Computed values

crystal	symmetry	system	lab value	functional	remark	result
ZnPb	Pm-3m	-	-	WC	-	N(E) within ~0.2 eV of E_F 0.442 states/eV per atom; avg. Fermi velocity v_F 13.15 10⁵ m/s
HfZr	P-6m2	(11-20) surface, 4.8 Å film	-	DFT-PBE	-	vacuum work function 3.29 eV
KNbO3	Pm	hafnium atom occupying a niobium lattice site, (001)-oriented, in-plane biaxial strain of +2.25%, 1 of 6 sites doped	-	DFT-PBE	doubtful: the moment doesn't fit the electron count, so bands are partly filled on this k-mesh	net spin magnetisation per cell 0.552 μB; largest single-site spin moment (m_max) 0.039 μB
ordered Sc0.75In0.25N	P-43m	-	-	DFT (LDA)	-	ΔE_mix vs. F-43m ScN and F-43m InN -2.352 meV/atom
ordered Si0.5Ge0.5	C2/c	(001) facet, film thickness: 5.6 Å, termination: H	-	DFT-PBEsol	-	ionisation energy 5.26 eV
Nb3CP2	R32	selenium atom occupying a phosphorus lattice site, site fraction 1/8	-	DFT-PBE	doubtful	N(E) within ~0.4 eV of E_F 0.529 states/eV per atom
rhombohedral GeSe	-	isolated sheet, layer count 2	GeSe (Pnma): electron affinity = 4.27 eV (ionisation energy less the band gap)	HSE06@PBE	doubtful	electron affinity (EA) 4.29 eV
beta-Si3N4	P63/m	In substituting for Si, 1 in 12	undoped Si3N4 (amorphous): band gap = 5.0 eV (approximate value)	DFT-HSE06	doubtful: the moment doesn't fit the electron count, so bands are partly filled on this k-mesh	computed widest band gap in the vicinity of the Fermi level 4.921 eV; computed electronic gap between occupied and empty levels 0.000 eV; net spin magnetisation per cell 0.742 μB; largest single-site spin moment (m_max) 0.253 μB